dittmarite-type KH₂NiPO₅ / HISS / magnetic moment: 0.20 Bohr magnetons per atom
NiCo₄Fe₅ (space group P4/m, tetragonal) / LDA / magnetic moment: 2.06 Bohr magnetons per atom; vs experiment: NiCo4Fe5 (alloy, Im-3m): saturation moment per atom 2.126 μB (300 K, VSM saturation at room temperature)
GaNiFeMn (space group F-43m, cubic), (110)-oriented surface, 4.0 Å slab / PBEsol+SOC / magnetic moment: 1.60 Bohr magnetons per atom
Mn₃Ta₂Hf (space group P4/mmm, tetragonal), (110)-oriented surface, 6.5 Å slab / HSE06 / magnetic moment: 0.92 Bohr magnetons per atom